Calculated properties

According to PET-MAD-S 1.6 (machine-learned potential), CsCl-type CsBr in Pm-3m (at 1.5 GPa) (remark: without LO-TO splitting) has a highest Γ-point phonon frequency of 88 cm⁻¹. Experiment gives CsBr (Pm-3m) at ambient pressure a highest zone-centre phonon of 76.39 cm⁻¹ (measured phonon dispersion).

At the r²SCAN level, Sc2In in P63/mmc (-3.6% biaxial strain in the (10-10) plane) shows a density of states within about 0.2 eV of the Fermi energy of 1.194 states/eV per atom, a strain energy of 26.07 meV atom⁻¹ and a mean biaxial stress (tension positive) of -5.266 GPa.